First-principles data

According to r2SCAN+rVV10, Cr1 Mo1 O11 P2 [P2$_{1}$/m] has a volume of 12.4 Å^3/atom.
At the DFT-r2SCAN level, La2 O2 Sb1 [Cmce] shows a volume of 23.5 Å^3/atom.
At the DFT-r2SCAN level, La1 Pd2 [Fd$\bar{3}$m] shows a volume of 20.0 Å^3/atom.
When ThCl4 (I41/amd) is measured, the volume is 26.98 Å³/atom (diffraction). According to DFT-r2SCAN, alpha-ThCl$_{4}$ has a volume of 27.3 Å^3/atom.
At the DFT-r2SCAN level, CaPt3 [Pm-3m] shows a volume of 16.8 Å^3/atom.
Measurements on Bi2S3 (Pnma) find a volume of 25.35 Å³/atom (diffraction). According to DFT-r2SCAN, bismuthinite (Bi2S3) [Pnma] has a volume of 26.1 Å^3/atom.
When O1 Se1 Th1 (P4/nmm) is measured, the volume is 18.88 Å³/atom (100 K, diffraction). According to DFT-r2SCAN, O1 Se1 Th1 [P4/nmm] has a volume of 19.2 Å^3/atom.
At the DFT-PBE level, Ce1 Lu3 N4 [Pm$\bar{3}$m] shows a volume of 14.2 Å^3/atom.
According to r2SCAN+rVV10, As2 O6 Pd1 [P$\bar{3}$1m] has a volume of 10.5 Å^3/atom.
According to DFT-r2SCAN, Co1 Fe1 Ge2 Y1 [I$\bar{4}$m2] has a volume of 16.3 Å^3/atom.
In experiments on Zn(OH)2 (P212121), the volume is 10.69 Å³/atom (diffraction). At the r2SCAN+rVV10 level, Zn(OH)2 [P212121] shows a volume of 10.3 Å^3/atom.
At the r2SCAN+rVV10 level, Bi2 Ca3 Cl12 [P312] shows a volume of 28.6 Å^3/atom.